First-principles data

r²SCAN+D4 run on hcp Re finished: bulk modulus B0 = 398 GPa; vs observed: bulk modulus = 372 GPa (298 K, isothermal)
r2SCAN meta-GGA run on KGaSnSe4 [I222] finished: lattice parameter a = 6.465 angstrom, cell length b = 8.318 angstrom, lattice constant c = 8.302 angstrom
MS2 run on Cd₄As₂I₃ [Pa3̄] finished: calculated Eg^dir = 1.72 eV
revTPSS run on hexagonal InGaO3 [P63/mmc] finished: volume per atom = 11.7 Å3/atom; vs observed: volume = 11.42 Å³/atom (diffraction)